Calculated properties

Formula; Space group; Method; Result; observed
Y2ZrMoO8; P4/nbm, tetragonal; HSE; "computed direct band gap 3.54 eV; density 5.48 g/cm³; decomposition energy (negative if stable) 37 meV atom⁻¹"; -
strontium monotelluride; F-43m, cubic; HSE; "computed direct band gap 3.68 eV; density 3.46 g/cm³"; "SrTe (Fm-3m): smallest direct gap 3.6 eV (optical spectroscopy); SrTe (rock-salt, Fm-3m): density 4.83 g/cm³"
CaGaAlAs2; R3m, rhombohedral; r2SCAN+rVV10; computed direct band gap 0.64 eV; -
In3Te4I; Cm, monoclinic; HSE; computed direct band gap 1.21 eV; -
RbNa2H2F; I-4m2; HSE; computed direct band gap 4.75 eV; -
Cs2TlBiBr6; P2_1/c, monoclinic; HSE; computed direct band gap 2.58 eV; -
Na2AgSb; Cmcm; HSE; computed direct band gap 1.15 eV; -
CaGe2O5; Pbam, orthorhombic; HSE; computed direct band gap 4.88 eV; -
CuZn3RhO5; P3m1; r²SCAN; computed direct band gap 0.65 eV; -
vacancy-ordered double perovskite Cs2SnBr6; Fm-3m; HSE; computed direct band gap 2.36 eV; -
Cs2SrHgSb2; Pmc2_1, orthorhombic; HSE; computed direct band gap 0.65 eV; -
ZnHBr; P2_12_12_1, orthorhombic; r2SCAN+rVV10; computed direct band gap 4.60 eV; -
PbSn(AsO4)2; C2/m, monoclinic; HSE; computed direct band gap 4.76 eV; -
Sr2SnSe3S; Ama2, orthorhombic; r2SCAN+rVV10; computed direct band gap 2.65 eV; -
ZrO2SCl4; P-1, triclinic; HSE; computed direct band gap 3.49 eV; -
Be(OH)F; P2_12_12_1, orthorhombic; r2SCAN+rVV10; computed direct band gap 7.14 eV; -
Na2Tl2P2S6; C2/m, monoclinic; HSE; computed direct band gap 2.92 eV; -
NaInSi2O6 pyroxene; -; HSE; "computed direct band gap 5.70 eV; density 4.11 g/cm³; decomposition energy (negative if stable) -21 meV atom⁻¹"; density 4.13 g/cm³ (pyroxene, calculated from X-ray cell)
BeP2N4; R-3; r²SCAN; computed direct band gap 5.00 eV; -
K2NiF4-type Ba2ZrS4; -; HSE; computed direct band gap 1.56 eV; -
KTlWO4; P-1, triclinic; HSE; "computed direct band gap 5.22 eV; computed E_gap with SO coupling 4.80 eV"; -
BaTiO3; C2221; HSE; computed direct band gap 3.65 eV; BaTiO3 (tetragonal, P4mm): smallest direct gap 3.05 eV (single crystal, 298 K, from k^2 extrapolation, optical absorption edge)
paraelectric lithium metaniobate; -; HSE; "computed direct band gap 4.12 eV; density 4.67 g/cm³; decomposition energy (negative if stable) 32 meV atom⁻¹"; "LiNbO3 (R3c): smallest direct gap 4.12 eV (optical absorption); LiNbO3 (trigonal, R3c): density 4.65 g/cm³"
thallium thiogallate; I-4m2, tetragonal; HSE; "computed direct band gap 2.41 eV; density 5.97 g/cm³"; "TlGaS2 (C2/c): density 5.72 g/cm³ (single crystal, 293 K); TlGaS2 (monoclinic, C2/c): smallest direct gap 2.62 eV (single crystal, low temperature, exciton peak plus estimated exciton binding energy, exciton absorption)"